HSE06 gives NaAlSe2 (I-42d, No. 122) (uniaxially strained by -0.8% along [110]) a volume of 26.4 Å³/atom. Experimentally, unstrained NaAlSe2 (C2/c) has a volume of 24.88 Å³/atom (diffraction). PBEsol gives Cu3SbSe4 (Pc) a formation energy of -0.11 eV/atom. Experiment gives Cu3SbSe4 (I-42m) a formation enthalpy of -178 kJ/mol (at 298 K, by electromotive force measurements). LDA predicts that MoVSeTe3 (P3m1, No. 156) has an average DOS within approximately ±0.4 eV of the Fermi level of 0.401 states/eV per atom, a spin polarization near the Fermi level of -17.17 % and a largest atomic spin magnetic moment of 0.888 μ_B. SCAN+rVV10 gives HfTaFe4 (P-3m1, No. 164) an average DOS within approximately ±0.4 eV of the Fermi level of 0.751 states/eV per atom, a spin polarization near the Fermi level of 0.66 % and a largest atomic spin magnetic moment of 2.452 μ_B. HSE06+D3 predicts that LaFCl2 (R3m, No. 160) (uniaxially strained by +1.5% along [1-100]) has a volume of 24.7 Å³/atom. MS1 predicts that YFeB (P4/nmm) (+1% biaxial strain in the (001) plane) (remark: doubtful: it relaxed to a cell whose proportions differ from the given one's by over 8%) has a net magnetic moment μ of 0.53 Bohr magnetons per atom. MACE-MPA-0 (machine-learned potential) predicts that PuGe2 (C2/c, No. 15) (uniaxially strained by +2.25% along [001]) has an elastic strain energy of 1.256 meV atom⁻¹ and a σ_uniaxial (tensile > 0) of 0.716 GPa. HSE06 predicts that FeCo9Pd2 (P3m1, No. 156) (using the FeCo9Ni2 cell parameters) (remark: doubtful: the cell isn't fully relaxed) has a computed band gap Eg of 0.00 eV. PBEsol predicts that C15 ZrCo2 (Fd-3m) (remark: without LO-TO splitting) has a highest-frequency Γ mode without LO–TO splitting of 313 cm^-1. PBEsol predicts that CrVZrN3 (P3m1, No. 156) has a length of lattice vector a of 3.039 Å, a c-axis lattice parameter of 7.165 Å, a ρ of 6.845 g/cm^3, an average nearest-neighbor distance of 2.087 Å, a shortest V–neighbor distance in the first coordination shell of 2.060 Å and a longest V bond length in the first coordination shell of 2.113 Å. HSE06 predicts that YPt2Ge2 (I4/mmm, No. 139) has a volume of 18.4 Å³/atom. PBEsol gives MgSnP2O8 (C2/m, No. 12) (biaxial ε∥ = -1%, (010) plane) (remark: doubtful) a mh* (harmonic average over directions) of 1.948 mₑ. HSE06 gives calcium nitride (Ca3N2) (P63/mmc, No. 194) a volume of 19.1 Å³/atom. r2SCAN gives Cs2AgSnBr5Cl (I4mm, No. 107) an average DOS within approximately ±0.2 eV of the Fermi level of 0.135 states/eV per atom, an arithmetic mean of the Voigt and Reuss shear moduli of 11.68 GPa, a Young's modulus (Voigt–Reuss–Hill average) of 30.67 GPa, a second-order elastic constant C11 of 41.23 GPa, a second-order elastic constant C12 of 22.51 GPa and a second-order elastic constant C13 of 18.22 GPa. BLYP predicts that Ag3In (I4/mmm) (-1.6% uniaxial strain along [001]) has a volume of 20.6 Å³/atom. Experimentally, unstrained Ag3In (Pm-3m) has a volume of 17.79 Å³/atom (diffraction). vdW-DF-cx+U predicts that Cs2NaFeClF5 (I4mm) has a largest atomic spin magnetic moment of 4.352 μ_B.